Simulation summary

formula	symmetry	theory	result	measured
ScNi	Pnma	PBE	ΔEf -0.50 eV atom⁻¹	ScNi (Pm-3m): formation enthalpy = -89.3 kJ/mol, or -0.463 eV per atom (give or take 0.024, by direct synthesis calorimetry)
Ba2PbCeO6	I4/m, tetragonal	the Hubbard-I limit (on PBEsol, with multiplets scaled to measurement)	Hubbard-I f-ion valence 4; energy to transfer an electron from the valence band to the f shell (Hubbard-I) 1.9 eV	-
ReBe20B2	Fd-3m, cubic	r2SCAN	G-modulus 152 GPa; Young's modulus 342 GPa	-
Ba3Cr3N8	Cmm2, orthorhombic	r2SCAN	average volume per atom 16.8 Å³/atom	-